Simulation summary

Formula & Symmetry & System & Method & Remark & Result & experimental value \\
\hline
B1 LaSe & - & under 6 GPa & PBEsol & - & mean atomic volume 25.5 A^3/atom & LaSe (Fm-3m) at ambient pressure: volume 27.65 Å³/atom (diffraction) \\
Mg2 O3 Zn1 & P$\bar{3}$m1 & -1% uniaxial deformation along [0001] & HSE06@PBE & - & computed E$_{gap}$ 5.04 eV & - \\
Bi3 Se1 Te2 & P3m1 & +0.5% equibiaxial strain in (0001) & PBE+D3(BJ) & - & out-of-plane strain ε$_⊥$ for the (0001) orientation -0.577 % & - \\
C2 Ge2 Si3 Sn1 & P3m1 & - & PBE & - & formation energy from the elements 0.15 eV atom⁻¹ & - \\
Hf2 N5 W2 & C2/m & +4.5% equibiaxial strain in (001) & WC & - & computed E$_{gap}$ 0.00 eV & - \\
Ge1 O4 Si1 & P$\bar{4}$2$_1$m & - & PBE & - & ε$_s$ 13.8 & - \\
Hf3 O8 Ti1 & C222 & - & LAK & - & computed direct band gap 3.562 eV & - \\
InGa3Te2Se2 & P3m1 & - & LDA & doubtful & elastic modulus C$_{44}$ 10.65 GPa; polycrystalline Poisson's ratio ν (Hill average) 0.257 & - \\